The (100) surface of Ga3SbS4 (I4/mmm) (5.4 Å film) was studied in GGA-PBEsol, where its average nearest-neighbour interatomic distance equals 2.493 Å, its slab thickness d between the centres of the outermost atoms equals 2.838 Å and its minimum atomic pair distance r_min equals 2.463 Å.
The (110) facet of RuGe (Pm-3m, no. 221) (film 10.6 angstroms in thickness) was studied in rev-vdW-DF2, where its computed bandgap energy equals 0.00 eV. Measurements on bulk RuGe (B20 cubic, P213) find a band gap of 0.15 eV (ceramic, electrical resistivity).
ordered Hf0.5Ti0.5Si (Pmc2_1, no. 26) was studied in PET-OMAD-S (machine-learned potential), where its E_f equals -0.85 eV atom⁻¹.
The (111) facet of ceria (CeO2) (Fm-3m, no. 225) (film 9.5 angstroms in thickness) was studied in HSEsol, where its computed minimum direct band gap equals 3.498 eV. Measurements on bulk CeO2 (cubic fluorite, Fm-3m) find a smallest direct gap of 3.27 eV (powder, UV-vis absorption).